Simulation summary

According to DFT (r2SCAN), YFe$_{3}$Co$_{2}$ [Cccm, #66] has a formation energy of -0.11 eV/atom. According to DFT (r2SCAN), LaMoN$_{3}$ [Pna2$_{1}$, #33] has a formation energy of -1.09 eV/atom. At the r²SCANh level, ZnS [Pm-3n] shows a theoretical band gap of 3.21 eV. Experimentally, ZnS (phase not stated) has a band gap of 3.7 eV (0 K). According to optB86b-vdW, KAuSe$_{2}$ [P4/mbm, #127] has a formation energy of -0.60 eV/atom. According to TASK, SrLaScO$_{4}$ [C2/m, #12] has a theoretical excess of the least direct gap over the band gap in TASK of 0.00 eV. At the hybrid DFT (HSE06) level, double perovskite Cs$_{2}$BiInBr$_{6}$ shows a theoretical least direct gap of 0.78 eV. At the r²SCAN+rVV10 level, actinium oxychloride (AcOCl) [R$\bar{3}$m, #166] shows a shear modulus of 18 GPa and a Young's modulus of 45 GPa. At the DFT (PBE) level, VOs3 [P63/mmc] shows a density of 18.36 g/cm³, an energy above competing phases of 21 meV/atom, a cohesive energy of 7.75 eV/atom and a states at Fermi level of 1.40 per eV per atom. At the DFT (r2SCAN) level, CsCuF$_{4}$ [P$\bar{6}$2m, #189] shows a volume of 16.6 Å³/atom. At the DFT (r2SCAN) level, CaFeVO$_{5}$ [Pbam, #55] shows a net magnetic moment of 0.00 μB/atom. According to r²SCAN+rVV10, Hf$_{3}$N$_{2}$ [P$\bar{3}$m1, #164] has a theoretical band gap of 0.00 eV. At the DFT (PBE) level, HfSe2 [P63mc] shows a formation energy of -1.34 eV/atom. At the hybrid DFT (HSE06) level, RbGa3 [I-4m2] shows a theoretical least direct gap of 0.78 eV. At the DFT (r2SCAN) level, LiRh2Si [Fm-3m] shows a volume of 11.8 Å³/atom. At the r²SCAN+rVV10 level, NaVMoO$_{6}$ [Cm, #8] shows a shear modulus of 38.2 GPa and a Young's modulus of 95.9 GPa. According to r²SCAN0, LiCaCl$_{3}$ [R3c, #161] has a theoretical least direct gap of 8.35 eV, a density of 2.20 g/cm³ and an energy above competing phases of 16 meV/atom. According to DFT (r2SCAN), ScMoB$_{3}$ [I4$_{1}$/amd, #141] has a net magnetic moment of 0.00 μB/atom. At the hybrid DFT (HSE06) level, copper(I) vanadate (Cu$_{3}$VO$_{4}$) [I$\bar{4}$2m, #121] shows a theoretical least direct gap of 2.00 eV. When Cu3VO4 (I-42m) is measured, the optical gap is 1.17 eV (roughly, at an unstated temperature, by diffuse reflectance, on a powder). At the DFT (r2SCAN) level, NiBe7B2 [I4/mmm] shows a shear modulus of 107 GPa and a Young's modulus of 260 GPa. According to DFT (r2SCAN), ZrCoGa$_{5}$ [P4/mmm, #123] has a theoretical band gap of 0.00 eV. According to DFT (r2SCAN), double perovskite Ca$_{2}$ScTaO$_{6}$ has a shear modulus of 98 GPa and a Young's modulus of 247 GPa. According to r²SCAN+U, GdMgAlTiO$_{6}$ [Pc, #7] has a formation energy of -3.40 eV/atom. At the r²SCAN+U level, LiCr$_{2}$O$_{4}$ [P2/m, #10] shows a largest atomic moment of 2.22 μB, a magnetisation of 0.94 T, a size of the spin polarisation at Fermi level of 100 % and a lead of parallel spins over the best other order of 19 meV per magnetic atom. At the DFT (r2SCAN) level, C14 MoBe$_{2}$ shows a volume of 10.4 Å³/atom. At the r²SCAN+U level, Cr$_{3}$O$_{8}$ [P2$_{1}$/c, #14] shows a density of 3.07 g/cm³ and an energy above competing phases of 54 meV/atom. At the DFT (r2SCAN) level, TiCrC$_{2}$ [P6$_{3}$/mmc, #194] shows a density of 5.68 g/cm³, an energy above competing phases of 61 meV/atom, a cohesive energy of 6.28 eV/atom and a states at Fermi level of 0.08 per eV per atom. According to r²SCAN+U, CoFeF$_{6}$ [Imma, #74] has a theoretical band gap of 2.04 eV. According to DFT (r2SCAN), Sc$_{2}$Pt$_{3}$In [P$\bar{3}$m1, #164] has a net magnetic moment of 0.00 μB/atom. At the DFT (r2SCAN) level, Fe$_{2}$HfAl [Fm$\bar{3}$m, #225] shows a formation energy of -0.17 eV/atom. At the DFT (r2SCAN) level, AgCo$_{3}$CrSe$_{5}$ [R3m, #160] shows a density of 5.72 g/cm³, a cohesive energy of 3.71 eV/atom and a states at Fermi level of 0.069 per eV per atom. According to DFT (r2SCAN), Sr$_{3}$NiPtO$_{6}$ [R$\bar{3}$c, #167] has a density of 6.86 g/cm³, an energy above competing phases of -3 meV/atom and a cohesive energy of 5.12 eV/atom. At the DFT (r2SCAN) level, Fe5B2 [C2/c] shows a theoretical band gap of 0.00 eV.